First-principles data

According to DFT-PBEsol, the neutral B self-interstitial in hP12-WB2 (P6_3/mmc) (48-atom supercell) has a near-Fermi-level density of states (DOS, window half-width ≈ 0.4 eV) of 0.274 states/eV per atom.
According to PET-OMat-S+D3(BJ) (machine-learned potential), a neutral interstitial Li atom in ZnSiN2 (R3m) (28-atom supercell, elemental reference states) has a ΔE_f of -0.13 eV.
According to AM05, Cr (Im-3m) has a near-Fermi-level density of states (DOS, window half-width ≈ 0.2 eV) of 0.678 states/eV per atom and a mean Fermi speed of 5.387 10⁵ m/s.
According to DFT (LDA), the (010) surface of FeB4 (Pnnm) (10.6 Å film) has an E_vac − E_F of 6.00 eV.
At the rigid-ion Morse (force field) level, BaSr2TiSn2O9 (P-3m1) shows an atomic volume of 13.2 A^3/atom.
At the DFT-PBE level, t-ZrO2 shows an enthalpy of formation of -3.40 eV/atom. In experiments on ZrO2 (phase not stated), the formation enthalpy is -258.2 kcal/mol (298 K).
According to DFT-PBEsol, a two-dimensional (2D) nanosheet of ordered In0.5Ga0.5S0.5Se0.5 (remark: doubtful) has a conduction band minimum below the vacuum level of 3.97 eV.
According to DFT-PBEsol, a two-dimensional (2D) nanosheet of SnPtS4 has a cell parameter a of 3.593 Å, a lattice constant b of 6.205 Å, an average nearest-neighbor distance ⟨d_NN⟩ of 2.413 Å, a separation of the outermost nuclei along the surface normal of 2.799 Å and a mean nearest-neighbour (NN) distance of platinum for a coordination number of 6 of 2.386 Å.
According to WC, ordered Ba0.5Sr0.5Cu2O2 (I-4m2) (remark: doubtful: it includes the strain energy of another functional's geometry) has an enthalpy of mixing ΔH_mix from the I41/amd end members SrCu2O2 and BaCu2O2 of 7.983 meV/atom.
According to DFT-PBEsol, Sr replacing K in KLaTi2O6 (P4/mmm) (substitution level 1/4) (remark: doubtful: it includes the strain energy of another functional's geometry) has an energy of substitution of -2.19 eV.
According to DFT-PBEsol, Bi replacing Sn in LiNbO3-type MnSnO3 (substitution level 1/8) has an energy of substitution of 1.33 eV.
At the DFT-PBE level, C replacing N in willemite-II Si3N4 (substitution level 1/16) (remark: doubtful: it includes the strain energy of another functional's geometry) shows an energy of substitution of 2.86 eV.
According to DFT-PBEsol, a (100)-oriented ordered Ge0.5Si0.5O2 surface (Pmn2_1) (5.6 Å thin film) has an average nearest-neighbor distance ⟨d_NN⟩ of 1.725 Å, a z_max − z_min of the slab's atomic positions of 5.941 Å and a shortest interatomic contact of 1.680 Å.
At the PBE+D3(BJ) level, a two-dimensional (2D) nanosheet of 4H-SnS2 (P6_3mc) (2 ML) shows a calculated bandgap of 1.46 eV. When bulk SnS2 (4-layer polytype, P63mc) is measured, the band gap is 2.22 eV (optical absorption).
According to DFT-PBEsol, defect chalcopyrite CdGa2Se4 has a frequency of the highest optical mode at Γ in the computed cell of 253.4 cm^-1.
At the GFN1-xTB (tight binding) level, Sb replacing Ge (site 2 of 2) in ordered Ge0.3Si0.7 (Cm) (substitution level 1/9) shows a calculated largest gap near E_F of 0.349 eV and a calculated HOMO-LUMO energy gap ΔE_HL of 0.000 eV. Experimentally, Ge0.3Si0.7 (alloy, amorphous) has an optical gap of 1.5 eV (film, hydrogenated (a-SiGe:H), Tauc plot).